pyrochlore Gd2Sn2O7 | HSE | theoretical band-gap energy 4.53 eV; vs measured: band gap 4.9 eV (experimental value quoted from Pei et al.)